DFT results

- (100)-oriented PbSn4SeTe4 surface (I4/mmm, tetragonal), film 8.8 angstroms in thickness: HSE06 hybrid DFT calculated smallest direct gap 0.900 eV
- rock-salt PbPo: HSE12s calculated smallest direct gap 0.623 eV
- MgHg2SSe2 (Cmc21, orthorhombic): HSE12s calculated smallest direct gap 1.349 eV
- AgSbS2 (Pnma, orthorhombic): HISS calculated smallest direct gap 2.292 eV [experiment: AgSbS2 (miargyrite, monoclinic, Cc): band gap 1.72 eV (powder, diffuse reflectance spectroscopy)]
- (100)-oriented ordered Hg0.8Zn0.2Se0.8Te0.2 surface (Imm2, orthorhombic), film 8.6 angstroms in thickness: HSE06 hybrid DFT calculated smallest direct gap 1.377 eV
- Bi5Sb7, (010) film, about 13 Å thick ({11-20} on the underlying hexagonal axes): HISS calculated smallest direct gap 0.624 eV
- orthorhombic SiP2 (Pnma, orthorhombic), sheet, number of layers: 1: DFT-LDA calculated smallest direct gap 1.398 eV [experiment: bulk SiP2 (orthorhombic layered, Pnma): smallest direct gap 2.26 eV (polarisation-resolved reflectance contrast)]
- LiLuTe2 (P-3m1, trigonal): r2SCAN meta-GGA calculated smallest direct gap 2.358 eV
- BeGeN2 (Pna21), (100) surface, 12.9 Å film: HISS calculated smallest direct gap 3.337 eV [experiment: bulk BeGeN2 (Pmc21): band gap 4.9 eV (powder, diffuse reflectance)]
- (010)-oriented YNbO4 surface (P2/c, monoclinic), film 16.2 angstroms in thickness: HSE06 hybrid DFT calculated smallest direct gap 4.875 eV [experiment: bulk YNbO4 (C2/c): band gap 4.1 eV (powder, absorption edge and luminescence excitation)]
- CuBiS2 (R-3m, rhombohedral): HLE16 calculated smallest direct gap 2.385 eV [experiment: CuBiS2 (Pnma): band gap 1.65 eV (approximate value)]
- ordered Cd0.6Zn0.4S0.6Te0.4 (Cm, monoclinic): HSE06 hybrid DFT calculated smallest direct gap 1.462 eV
- (010)-oriented MgPb3S3Se surface (Cm, monoclinic), film 8.2 angstroms in thickness: r2SCAN+rVV10 calculated smallest direct gap 1.856 eV
- (100)-oriented CaPtH4 surface (Immm, orthorhombic), film 5.8 angstroms in thickness: DFT-LDA calculated smallest direct gap 1.268 eV
- (010)-oriented Ca5MgS6 surface (C2/m, monoclinic), film 11.8 angstroms in thickness: GW (G0W0 from r2SCAN) calculated smallest direct gap 4.234 eV
- ZnAs2 (P21/c), (001) surface, 11.7 Å film: HSE06 hybrid DFT calculated smallest direct gap 0.757 eV [experiment: bulk ZnAs2 (P21/c): band gap 0.9 eV (298 K)]
- (100)-oriented CsTl2NbTe4 surface (I-42m, tetragonal), film 12.3 angstroms in thickness: HSE06 hybrid DFT calculated smallest direct gap 1.786 eV
- (10-10)-oriented Rb2NaRhCl6 surface (P-3m1, trigonal), film 12.0 angstroms in thickness: HSEsol calculated smallest direct gap 3.609 eV
- ordered Mg0.4Zn0.6S0.2Se0.8 (R3m, rhombohedral): HISS calculated smallest direct gap 3.139 eV, hole mass (harmonic mean over directions) 0.449 m_e
- (11-20)-oriented ordered Mg0.4Cd0.6Te surface (R3m, rhombohedral), film 6.9 angstroms in thickness: HSE06 hybrid DFT calculated smallest direct gap 2.584 eV [experiment: Mg0.4Cd0.6Te (alloy, F-43m): band gap 2.35 eV (film, 5 K)]
- Si2Te2I (P-1), sheet, 4 layers: HSE12 calculated smallest direct gap 2.712 eV
- ZrSe2I2 (C2/m, monoclinic), sheet, 3 monolayers: DFT-LDA calculated smallest direct gap 1.167 eV
- CaLa2ThN4 (I4/mmm), (100) surface, 5.1 Å film: HLE16 calculated smallest direct gap 1.341 eV
- CsGaBiH (P3m1), (11-20) surface, 9.1 Å film: HISS calculated smallest direct gap 1.802 eV
- (110)-oriented InGaAlP3 surface (Cmc21, orthorhombic), film 11.6 angstroms in thickness: r2SCAN+D3(BJ) calculated smallest direct gap 2.147 eV
- PbSnTe2 (Amm2, orthorhombic): HSE06@PBE calculated smallest direct gap 1.044 eV
- (110)-oriented La2AgP2O surface (C2/m, monoclinic), film 4.0 angstroms in thickness: HISS+SOC calculated smallest direct gap 1.293 eV
- (010)-oriented Cs2Cd2SPo2 surface (C2/m, monoclinic), film 11.8 angstroms in thickness: HISS calculated smallest direct gap 2.336 eV
- (010)-oriented Cs2BaI4 surface (C2/m, monoclinic), film 7.6 angstroms in thickness: HSE06 hybrid DFT calculated smallest direct gap 4.042 eV
- (010)-oriented RbAgH2Br4 surface (I222, orthorhombic), film 12.1 angstroms in thickness: HISS calculated smallest direct gap 4.954 eV
- (110)-oriented Cu2HfSe2Te surface (C2/m, monoclinic), film 3.8 angstroms in thickness: HSE06 hybrid DFT calculated smallest direct gap 1.978 eV
- (100)-oriented BaCaSi surface (Pnma, orthorhombic), film 4.2 angstroms in thickness: HSE06 hybrid DFT calculated smallest direct gap 0.730 eV